DFT results

Ga4AlAsP4 in R3m, no. 160 by HSE06 -> calculated band gap 2.0 eV
La5LiS8 in I-4, no. 82 by HSE06 -> calculated band gap 2.8 eV
SrLaAg2P2 in P-3m1, no. 164 by LDA -> calculated band gap 0.0 eV
BaCu3O4 in Cmmm, no. 65, under biaxial strain of +3% in the (010) plane by HSE06 (remark: doubtful) -> calculated band gap 2.6 eV
GeAs4STe6 in P-3m1 by TPSSh -> calculated band gap 0.6 eV
thortveitite-type Sc2Ge2O7 in C2/m, no. 12 by GW (G0W0 from HSE06) -> calculated band gap 7.3 eV
SrAg2Se2 in P-3m1, no. 164 by r2SCAN -> calculated band gap 1.0 eV
MoCu4Al3 in P4/mmm, no. 123 by mTASK -> calculated band gap 0.0 eV
In4AlN5 in Imm2, no. 44, uniaxial [010] strain of +1.2% by mBJ -> calculated band gap 1.0 eV
Ca2Br3F in Pn-3m, no. 224 by r2SCAN -> calculated band gap 4.7 eV
SiO2 in C2221, no. 20, under uniaxial strain of +4.5% in the [001] direction, other dimensions fixed by HSE06 (remark: doubtful: the cell's symmetry or starting geometry may have kept it from a lower structure) -> calculated band gap 7.4 eV [expt.: unstrained SiO2 (quartz, P3121): band gap 9.0 eV (approximate)]
AlP in P42/mnm, +1.5% uniaxial strain along [001] by HSE06 -> calculated band gap 2.3 eV [expt.: unstrained AlP (F-43m): band gap 2.45 eV (300 K, indirect)]
NaZnCl3 in R-3, no. 148 by HISS -> calculated band gap 6.4 eV
TaGeSi in Fdd2, no. 43, fixed MoGeSi cell by PBEsol -> calculated band gap 0.0 eV [expt.: unstrained TaGeSi (phase not stated): band gap 0 eV (metallic, no gap)]
Ag3AsS4 in Pmn21, no. 31 by LDA -> calculated band gap 0.3 eV
RhPt2Zn in Cmmm, no. 65, under biaxial strain of -4.5% in the (001) plane by HSEsol -> calculated band gap 0.0 eV
ZnCd2Te3 in Cmc21, no. 36 by GW (G0W0 from r2SCAN) -> calculated band gap 1.9 eV
Co2Ni3Ag in P4/mmm, +0.75% biaxial strain in the (001) plane by HSE06 -> calculated band gap 0.0 eV
RbLiSeO4 in F-43m, no. 216 by LAK -> calculated band gap 4.5 eV
Ge2Si in Imm2, no. 44, uniaxial [001] strain of -4.5% by PBEsol -> calculated band gap 0.0 eV
WNi4 in I4/m, -2% uniaxial strain along [100] by PBEsol+DMFT -> calculated band gap 0.0 eV
MgCuZnCdSe4 in I-4, no. 82, at 4 GPa by HSE06 -> calculated band gap 0.0 eV
HfWGe2Si2 in P4mm, on the lattice of NbWGe2Si2 by HSE03+SOC -> calculated band gap 0.0 eV
LiNbO3-type ZnSnO3 by PBE0-1/3 -> calculated band gap 4.7 eV [expt.: band gap 3.4 eV]
PtAg4Sn in C2/m, no. 12 by HSE06 -> calculated band gap 0.0 eV
TaNbN2 in Cmc21, no. 36 by LDA -> calculated band gap 0.0 eV
LuGaAl2S6 in R3m, no. 160 by LDA -> calculated band gap 1.3 eV
Nb8AsP7 in Cmm2, no. 35, under biaxial strain of +0.8% in the (010) plane by PBEsol -> calculated band gap 0.0 eV
pyrite-type MgO2, under biaxial strain of -0.5% in the (001) plane by PBEsol+D3(BJ) -> calculated band gap 4.0 eV [expt.: MgO2 (Pa-3): optical gap 4.41 eV (nanostructure, UV-Vis absorption)]
CdSe in R3m by HSE06 -> calculated band gap 1.6 eV [expt.: CdSe (phase not stated): band gap 1.7 eV (n-type electrode)]
rocksalt BP by HISS -> calculated band gap 0.0 eV [expt.: BP (zincblende, F-43m): band gap 2.1 eV (300 K)]
BaZnCu2 in C2/m, no. 12 by HSEsol -> calculated band gap 0.0 eV